Simulation summary

orthorhombic ordered Zr0.5Ti0.5Si (Pmn21), (100) facet, t_film = 3.7 Å by LDA → work function 4.28 eV
orthorhombic FeMnB2 (Amm2) by LDA → magnetic moment 0.94 μB per atom; vs measured: FeMnB2 (alloy, Pnma): saturation moment per atom 0.6816 μB (magnetometry)
Cr3Fe (R-3m), (0001) surface, 5.6 Å film by MACE-MPA-0 (machine-learned potential) → surface energy 3.13 J/m²
orthorhombic SrBaGe3 (Cmcm), (001) facet, t_film = 6.3 Å by PBEsol → surface energy 0.64 J/m²
monoclinic SnVS4 (P21/c), (001) facet, t_film = 6.2 Å by LDA → ionization energy 4.85 eV
tetragonal Ni5Fe (P4/mmm) by r2SCAN → bulk modulus 211 GPa
orthorhombic ordered Sr1.5Ca0.5Au3Ag (F222) by r2SCAN (remark: doubtful: the cell and its end members may not have kept one structure) → energy of mixing from Sr2Au3Ag and Ca2Au3Ag in the Fmmm structure 5.310 meV/atom
orthorhombic NiCoZr4 (Cmme) by EAM (force field) → elastic Debye temperature 283.9 K